DFT results

compound & symmetry & system & functional & remark & result & observed \\
\hline
CdFeMo2O8 & I-4 & - & r2SCAN & - & magnetic moment per atom 0.00 Bohr magnetons per atom & - \\
MgZrN$_{2}$ & R$\bar{3}$m, no. 166 & - & diffusion Monte Carlo on cohesion (with LDA's fixed nodes, against r2SCAN) & - & DMC correction to the cohesive energy 0.08 eV atom⁻¹ & - \\
LiMgPdSn-type MnFeCoGe & - & - & r2SCAN & - & density 8.82 g/cm3; E$_{compound}$ − E$_{competing}$ phases 127 meV atom⁻¹; E$_{coh}$ per atom 4.20 eV atom⁻¹; Fermi-level density of states 0.48 per eV per atom & - \\
KLi2WO3F3 & Immm & - & r2SCAN+rVV10 & - & E$_{compound}$ − E$_{competing}$ phases 24 meV atom⁻¹ & - \\
Tb$_{2}$AuCd & P4/mmm, no. 123 & - & r2SCAN & 4f levels left out & theoretical bandgap 0.00 eV & - \\
LaAl$_{3}$Ge$_{3}$ & P6$_{3}$/mmc, no. 194 & - & r2SCAN & - & atomic volume 23.1 Å3/atom & - \\
NaB$_{2}$CN & Pmc2$_{1}$, no. 26 & - & r2SCAN & - & theoretical bandgap 0.92 eV & - \\
MnV2O6 & P42/mnm & - & r2SCAN+U & - & theoretical bandgap 0.35 eV & MnV2O6 (C2/m): band gap = 1.31 eV (powder, diffuse reflectance) \\
CsCuZn$_{2}$Te$_{3}$ & P4$_{2}$/mmc, no. 131 & - & r2SCAN+rVV10 & - & magnetic moment per atom 0.00 Bohr magnetons per atom & - \\
orthorhombic Y2UTe6 & Immm, no. 71 & - & PBE & - & formation energy -0.92 eV atom⁻¹ & - \\
Sc$_{6}$NpO$_{12}$ & R$\bar{3}$, no. 148 & - & r2SCAN & - & formation energy -3.69 eV atom⁻¹ & - \\
NaBiGe2O6 & R3 & compare: mixture & LDA & - & LDA-calculated energy gap 1.76 eV & - \\